crystal	symmetry	system	functional	remark	highest phonon wavenumber at q = 0 (without LO–TO splitting) [cm⁻¹]	measured
YNiC2	Amm2	-	PET-OMat-S (machine-learned potential)	without LO-TO splitting	1315	-
Br<sub>2</sub>I<sub>2</sub>In<sub>2</sub>Pb	No. 12	-	r2SCAN	without LO-TO splitting	116	-
CaF<sub>6</sub>K<sub>2</sub>Mg	No. 225	-	PBEsol	without LO-TO splitting	497	-
WMo2S4Te2	Cm	+1% uniaxial strain along [010]	r2SCAN+D3(BJ)	without LO-TO splitting	429	-
CsRbK2ZnAs2	R3m	-	PET-OMat-S (machine-learned potential)	without LO-TO splitting	308	-
anatase TiO2	I41/amd	-	HSE06+D3(BJ)	without LO-TO splitting	656	highest zone-centre phonon 639 cm⁻¹ (anatase, powder, Raman)
IrSb	P63/mmc	+2.4% uniaxial strain along [1-100]	HSE06	without LO-TO splitting	191	-
InAsS4	I-4	-	LDA	without LO-TO splitting	399	-
ordered Sn<sub>1.5</sub>Si<sub>1.5</sub>Pb	No. 156	-	HSE06	without LO-TO splitting	335	-
BO<sub>4</sub>V	No. 141	-	r2SCAN	without LO-TO splitting	1016	-
tetragonal BFe<sub>2</sub>	-	P = 8 GPa	MACE-MPA-0 (machine-learned potential)	without LO-TO splitting	554	-
Ca2Nb2O7	C2/m	-	PET-OMAD-S (machine-learned potential)	without LO-TO splitting	856	-